Within DFT-r2SCAN, N substituting for O (site 1 of 3) in InWO4F in C2/m (1 in 16) is found to have a theoretical largest spacing between adjacent energy levels near the Fermi level of 2.987 eV and a theoretical energy gap between occupied and unoccupied states of 1.139 eV.
Within DFT-r2SCAN, a neutral selenium vacancy defect (next to 2 Cd, 2 Pb and 2 Sn) in Sn2CdPb3Se6 in P1, #1 (24-atom host supercell) is found to have a theoretical largest spacing between adjacent energy levels near the Fermi level of 0.568 eV and a theoretical energy gap between occupied and unoccupied states of 0.568 eV.
Within DFT-r2SCAN, zircon-type holmium orthovanadate (remark: doubtful) is found to have a theoretical largest spacing between adjacent energy levels near the Fermi level of 0.629 eV. In experiments on HoVO4 (I41/amd), the band gap is 3.79 eV (optical absorption).
Substitutional tellurium on the sulfur site (site 2 of 3) in Cd6Pb2S3Se5 in Cm, #8 (sublattice concentration 1/6) was studied in N12-SX, where its theoretical largest spacing between adjacent energy levels near the Fermi level equals 1.034 eV and its theoretical energy gap between occupied and unoccupied states equals 1.034 eV.